First-principles data

* Pb5Se4Te (C2/m), (110) surface, 8.2 Å film: PBE IP 4.64 eV
* D03 Fe3Co (Fm-3m): MEAM (force field) cell volume per atom 11.6 Å³/atom
* TiCrC2 (R-3m), neutral C interstitial, 28-atom cell, from the pure elements: MACE-MPA-0 (machine-learned potential) defect formation energy 2.76 eV
* lithium aluminate (LiAlO<sub>2</sub>) (#92), neutral vacant Li site (Vac<sub>Li</sub>), 32-atom cell: PBEsol total magnetic moment per cell 1 μ_B, largest on-site spin moment 0.140 μ_B
* 1T-tantalum disulfide: LDA DOS near E<sub>F</sub> (about ±0.4 eV) 0.447 states/eV per atom
* LuGa<sub>3</sub>O<sub>6</sub> (#8): PBE cell volume per atom 12.1 Å³/atom
* Cs2AgInCl6 double perovskite (Fm-3m): HSE06@PBE theoretical VBM–CBM gap 2.36 eV
* CsCaCl3 (Cmmm), neutral Cs vacancy, under -1.5% of biaxial strain in the (110) plane (on the ordered crystal's own axes), 30-atom cell, from the pure elements: PET-OMat-S (machine-learned potential) defect formation energy 4.57 eV
* rock salt barium sulfide, neutral Ba interstitial (Ba<sub>i</sub>), 32-atom cell: PBEsol (remark: doubtful: a missing or small moment may come from starting with too little spin, or none) total magnetic moment per cell 0.000 μ_B, largest on-site spin moment 0.000 μ_B
* magnesium metasilicate (MgSiO<sub>3</sub>) (#12), (001) surface, 16.5 Å film: PBEsol IP 6.08 eV
* In<sub>3</sub>GaSe<sub>3</sub>S (#156), neutral vacant Se site (Vac<sub>Se</sub>) (site 1 of 3), 32-atom cell, from the pure elements: LDA (remark: doubtful: it includes the strain energy of another functional's geometry) defect formation energy 2.32 eV
* B2 CoFe(110) slab (#221), 10.0 Å film: MACE-MPA-0 (machine-learned potential) surface energy σ 2.43 J/m2
* CdHg<sub>2</sub>ZnS<sub>4</sub> (#38): SevenNet-l3i5 (machine-learned potential) cell volume per atom 25.0 Å³/atom
* zinc-blende GaP (F-43m), (110) surface, 15.6 Å film: LDA theoretical VBM–CBM gap 0.96 eV; vs measured: bulk GaP (sphalerite, F-43m): band gap = 2.24 eV (298 K)
* Bi4S3Te3 (C2/m), sheet, 1 layer: PBE+D3(BJ) formation energy per atom -0.24 eV atom⁻¹
* In<sub>4</sub>S<sub>5</sub>Se (#5), neutral Se-on-S antisite defect (Se<sub>S</sub>) (site 3 of 3), 40-atom cell: PBEsol theoretical electronic gap between occupied and empty levels 0.076 eV
* ScTlSe<sub>2</sub>(11-20) slab (#166), 7.8 Å film: LAK (remark: doubtful: it includes the strain energy of another functional's geometry) surface energy σ 0.45 J/m2
* Al<sub>5</sub>BN<sub>6</sub> (#146), neutral B interstitial (B<sub>i</sub>), 48-atom cell: BLYP total magnetic moment per cell 1 μ_B, largest on-site spin moment 0.482 μ_B
* Na<sub>3</sub>LiS<sub>4</sub>(11-20) slab (#187), 8.6 Å film: PBEsol surface energy σ 0.37 J/m2
* NbWSi4 (P21/m): PBE DOS near E<sub>F</sub> (about ±0.4 eV) 0.257 states/eV per atom
* corundum-type titanium(III) oxide (#167): PET-OMat-S (machine-learned potential) cell volume per atom 10.6 Å³/atom; vs measured: volume = 10.53 Å³/atom (diffraction)
* GaAlSb2 (Cm), (010) surface, 8.4 Å film: PBE average nearest-neighbor distance 2.744 angstrom, z<sub>max</sub> − z<sub>min</sub> of the slab's atomic positions 6.588 angstrom, minimum nearest-neighbour distance 2.634 angstrom
* lanthanum hexaboride (LaB<sub>6</sub>) (#221), neutral B interstitial (B<sub>i</sub>), 28-atom cell, La-rich: RPBE (remark: doubtful: it includes the strain energy of another functional's geometry) defect formation energy 4.85 eV
* Pb<sub>4</sub>Sn<sub>4</sub>S<sub>4</sub>TeSe<sub>3</sub> (#139): PET-OMAD-S (machine-learned potential) cell volume per atom 26.7 Å³/atom